HISS gives Hf$_2$ZrSSe$_5$ (P3m1, No. 156) a theoretical smallest valence-to-conduction band gap at the same k-point of 2.241 eV.
HSE06 gives BaCa$_2$O$_3$ (Immm, No. 71) (using the BaSr$_2$O$_3$ cell parameters) a theoretical smallest valence-to-conduction band gap at the same k-point of 4.006 eV.
HSE06 predicts that BTaO$_4$ (F$\bar{4}$3m, No. 216) has a theoretical smallest valence-to-conduction band gap at the same k-point of 6.436 eV.
PBEsol gives AgAlSe$_2$ (P3m1, No. 156) ([1$\bar{1}$00] axis strained uniaxially by +0.75%) a theoretical smallest valence-to-conduction band gap at the same k-point of 1.014 eV. Experiment gives unstrained AgAlSe2 (I-42d) a band gap of 2.7 eV (powder, diffuse reflectance).
HSE06 predicts that MgCdHgTe$_3$ (P$\bar{4}$m2, No. 115) has a theoretical smallest valence-to-conduction band gap at the same k-point of 1.377 eV.
DD-r2SCANH predicts that HfGeO4 (Cmmm) (+1% biaxial strain in the (001) plane) has a theoretical smallest valence-to-conduction band gap at the same k-point of 4.150 eV.
HSE06 predicts that CaAg$_2$S$_4$ (I4$_1$/a, No. 88) has a theoretical smallest valence-to-conduction band gap at the same k-point of 0.329 eV.
LDA gives HfGe$_2$TiO$_8$ (Cmmm, No. 65) a theoretical smallest valence-to-conduction band gap at the same k-point of 1.444 eV.
HISS+SOC predicts that Cu$_2$TiSTe$_2$ (C2/m, No. 12) has a theoretical smallest valence-to-conduction band gap at the same k-point of 0.938 eV.
HSE06 predicts that CdZnSSe (P$\bar{6}$m2, No. 187) has a theoretical smallest valence-to-conduction band gap at the same k-point of 1.382 eV. When Cd0.5Zn0.5S0.5Se0.5 (wurtzite, P63mc) is measured, the band gap is 2.43 eV (film, 300 K, optical transmission).
r2SCAN0 gives Sr$_6$Se$_3$TeS$_2$ (C2/m, No. 12) (using the Ba$_6$Se$_3$TeS$_2$ cell parameters) a theoretical smallest valence-to-conduction band gap at the same k-point of 4.141 eV.
HSE12 predicts that Sc2Se2Te (Immm) (+1.5% biaxial strain in the (100) plane, other dimensions held) has a theoretical smallest valence-to-conduction band gap at the same k-point of 2.456 eV.
DD-r2SCANH+SOC gives Zn$_4$S$_2$SeTe (P$\bar{4}$m2, No. 115) a theoretical smallest valence-to-conduction band gap at the same k-point of 2.320 eV.
HSE06 gives ordered Ge$_{0.25}$Si$_{0.75}$ (R3m, No. 160) a theoretical smallest valence-to-conduction band gap at the same k-point of 1.859 eV.
DD-r2SCANH predicts that LaScF6 (Fm-3m) has a theoretical smallest valence-to-conduction band gap at the same k-point of 12.76 eV.
HISS+SOC predicts that AcLaLi₄K₂As₄ (C2/m) (under biaxial strain of -0.5% in the (001) plane) has a theoretical smallest valence-to-conduction band gap at the same k-point of 1.595 eV.